ZrSe2, two-dimensional crystal by hybrid DFT (HSE06) -> computed band gap 1.05 eV
KLiNb2Se4 (space group P-3m1, trigonal) by HSE06@PBE -> computed band gap 1.03 eV
ZrS2, sheet by DFT (PBEsol) -> computed band gap 1.03 eV
AlPO4 (space group I-4, tetragonal), +2% (001) biaxial strain, out-of-plane dimension fixed by GW (G0W0@PBE) -> computed band gap 8.92 eV; vs lab value: unstrained AlPO4 (phase not stated): optical gap 8.1 eV
RbVNiO6 (space group Imma, orthorhombic) by DFT (LDA) -> computed band gap 0.00 eV
Co2PtNi2 (space group R3m, rhombohedral), +2.4% equibiaxial strain in (0001) by DFT (r2SCAN) -> computed band gap 0.00 eV
TiO2 (space group P4_2/nmc, tetragonal), in the ZrO2 lattice by hybrid DFT (HSE06) -> computed band gap 3.08 eV; vs lab value: unstrained TiO2 (phase not stated): band gap 3.0 eV (bulk)
cubic KTaO3 by PW91 -> computed band gap 2.02 eV; vs lab value: band gap 3.5 eV (perovskite)
GaAlN2 (space group R-3m) by GW (G0W0@PBE) -> computed band gap 3.67 eV
ordered AlP0.5As0.5 (space group P3m1, trigonal), +2% (0001) biaxial strain, out-of-plane dimension fixed by HSE06@PBE -> computed band gap 2.09 eV
wurtzite InSb by revTPSS -> computed band gap 0.00 eV; vs lab value: InSb (ZnS type, F-43m): band gap 0.17 eV (298 K)
double perovskite Ba2CaTeO6 by PBE0@PBE -> computed band gap 5.84 eV
GeHf2O6 (space group C222, orthorhombic), pressurized to 2 GPa by HSE06@PBE -> computed band gap 6.15 eV
GaB3SbAs3 (space group R3m, rhombohedral), in the GaB3SbP3 lattice by HSE03 (remark: doubtful: the gap is so narrow that the bands may be crossed or inverted) -> computed band gap 0.07 eV
TiNb3Li4 (space group Im-3m, cubic), -1% equibiaxial strain in (111) by DFT (PBE) -> computed band gap 0.00 eV
CuAu-I-type GaSb0.5As0.5 by DFT (r2SCAN) -> computed band gap 0.23 eV; vs lab value: GaSb0.5As0.5 (alloy, F-43m): band gap 0.81 eV
hexagonal GeSb2Te4 (space group R-3m), on the lattice of SnSb2Te4 by DFT (LDA) -> computed band gap 0.23 eV
Sn2Ge7Si3 (space group P3m1, trigonal) by DFT (PBE) -> computed band gap 0.00 eV
AlBNAs (space group R3m, rhombohedral) by DFT (LDA) -> computed band gap 0.24 eV
InGaAl2Se6 (space group R3), +2.4% biaxial strain in the (0001) plane by DFT (PBE) -> computed band gap 0.00 eV
HfZrO4 (space group Pc), -2.4% biaxial strain in the (001) plane by DFT (PBEsol) -> computed band gap 4.04 eV
MgGeO2 (space group P4mm, tetragonal) by PBE0@PBE -> computed band gap 3.00 eV
V2Nb3Ta2C7 (space group R3m, rhombohedral), uniaxially strained by -3% along [0001], zero transverse strain by DFT (r2SCAN) -> computed band gap 0.00 eV
ZnSiO3 (space group Cm), +2% uniaxial strain along [001], other dimensions held by DFT (r2SCAN) -> computed band gap 1.57 eV
Sb2S3, two-dimensional crystal, in the Sb2Se3 lattice by HSE06@PBE -> computed band gap 1.37 eV
TaMoS4 (space group P-6m2, hexagonal) by DFT (PBEsol) -> computed band gap 0.00 eV
YAlO3 (space group R32, rhombohedral) by SCAN -> computed band gap 4.82 eV
Si8C7Ge (space group Pm, monoclinic), uniaxial [001] strain of +1.2% by DFT (PBE) -> computed band gap 0.00 eV
ordered Zr0.5Ti0.5O2 (space group Cmmm, orthorhombic) by hybrid DFT (HSE06) -> computed band gap 3.70 eV; vs lab value: Zr0.5Ti0.5O2 (alloy, Pbcn): band gap 3.65 eV (diffuse reflectance at room temperature)
rutile HfO2 by DFT (LDA) -> computed band gap 3.75 eV; vs lab value: HfO2 (phase not stated): band gap 5.5 eV (approximate)
Na3SbS4 (space group I-43m, cubic), pressurized to 1 GPa by DFT (PBE) -> computed band gap 1.99 eV
rocksalt NaCl (space group Fm-3m, cubic) by RPBE -> computed band gap 5.03 eV; vs lab value: band gap 8.5 eV (NaCl type)